PBEsol gives Zr6NO (No. 148) (remark: without LO-TO splitting) a maximum zone-center phonon frequency (no LO-TO splitting) of 520 cm-1.
PET-OMat-S (machine-learned potential) predicts that CuIn4 (No. 88) (remark: without LO-TO splitting) has a maximum zone-center phonon frequency (no LO-TO splitting) of 150 cm-1.
r2SCAN predicts that beta-UCdO4 (remark: without LO-TO splitting) has a maximum zone-center phonon frequency (no LO-TO splitting) of 720 cm-1.
MACE-MPA-0 (machine-learned potential) predicts that Co4PtNi (No. 187) (remark: without LO-TO splitting) has a maximum zone-center phonon frequency (no LO-TO splitting) of 258 cm-1.
Measurements on S (orthorhombic (rhombic), Fddd) at ambient pressure find a highest zone-centre phonon of 473 cm⁻¹ (polycrystal, 300 K, Raman-active Ag internal mode, Raman scattering). optPBE-vdW predicts that S (No. 139) (at 3 gigapascals) (remark: without LO-TO splitting) has a maximum zone-center phonon frequency (no LO-TO splitting) of 708 cm-1.
PET-OMat-S (machine-learned potential) predicts that NbPSe (No. 129) (remark: without LO-TO splitting) has a maximum zone-center phonon frequency (no LO-TO splitting) of 356 cm-1.
rev-vdW-DF2 predicts that Lu2Ge2O5 (No. 164) (remark: without LO-TO splitting) has a maximum zone-center phonon frequency (no LO-TO splitting) of 487 cm-1.
SevenNet-0 (machine-learned potential) predicts that SrTaO3 (No. 140) (remark: without LO-TO splitting) has a maximum zone-center phonon frequency (no LO-TO splitting) of 769 cm-1.
HSE06 predicts that Ti2Ni4SnGa (No. 123) (remark: without LO-TO splitting) has a maximum zone-center phonon frequency (no LO-TO splitting) of 274 cm-1.
PET-OMat-S (machine-learned potential) gives Mg3AlN3 (No. 194) (remark: without LO-TO splitting) a maximum zone-center phonon frequency (no LO-TO splitting) of 962 cm-1.
MEAM (force field) predicts that FePt5 (No. 12) (remark: without LO-TO splitting) has a maximum zone-center phonon frequency (no LO-TO splitting) of 204 cm-1.
rigid-ion Morse (force field) gives Cu2FeAlO4 (No. 164) (remark: without LO-TO splitting) a maximum zone-center phonon frequency (no LO-TO splitting) of 954 cm-1.
HSE06 predicts that SrMg2Hg2 (No. 139) (remark: without LO-TO splitting) has a maximum zone-center phonon frequency (no LO-TO splitting) of 231 cm-1.
PET-OMat-S (machine-learned potential) gives Ta2Hf3CrN6 (No. 12) (remark: without LO-TO splitting) a maximum zone-center phonon frequency (no LO-TO splitting) of 569 cm-1.
vdW-DF-C09 predicts that LiNbS2 (No. 187) (remark: without LO-TO splitting) has a maximum zone-center phonon frequency (no LO-TO splitting) of 408 cm-1.
MACE-MPA-0 (machine-learned potential) predicts that Fe5Co4Pd (No. 123) (remark: without LO-TO splitting) has a maximum zone-center phonon frequency (no LO-TO splitting) of 256 cm-1.
PET-OMAD-S (machine-learned potential) gives Hg2Sn2STe3 (No. 47) (remark: without LO-TO splitting) a maximum zone-center phonon frequency (no LO-TO splitting) of 154 cm-1.
EAM (force field) predicts that WAg (No. 221) (at 12 gigapascals) (remark: without LO-TO splitting) has a maximum zone-center phonon frequency (no LO-TO splitting) of 208 cm-1.
SG4 predicts that GaAlAsSb (No. 26) (remark: without LO-TO splitting) has a maximum zone-center phonon frequency (no LO-TO splitting) of 351 cm-1.
PBEsol predicts that Sc3Sb2Se (No. 71) (remark: without LO-TO splitting) has a maximum zone-center phonon frequency (no LO-TO splitting) of 249 cm-1.
PET-OMat-S (machine-learned potential) gives Fe2Pt2CuNi2 (No. 12) (remark: without LO-TO splitting) a maximum zone-center phonon frequency (no LO-TO splitting) of 246 cm-1.
Experiment gives unstrained Rb3NbO8 (I-42m) a highest zone-centre phonon of 838 cm⁻¹ (powder, Raman). PBEsol gives Rb3NbO8 (No. 121) (in the unit cell of K3NbO8) (remark: without LO-TO splitting) a maximum zone-center phonon frequency (no LO-TO splitting) of 921 cm-1.
SevenNet-l3i5 (machine-learned potential) gives VZnCd2Sn3 (No. 12) (remark: not the ground state; doubtful: it relaxed to a cell whose proportions differ from the given one's by over 8%; without LO-TO splitting) a maximum zone-center phonon frequency (no LO-TO splitting) of 171 cm-1.
MEAM (force field) gives Cr8Co (No. 139) (remark: without LO-TO splitting) a maximum zone-center phonon frequency (no LO-TO splitting) of 299 cm-1.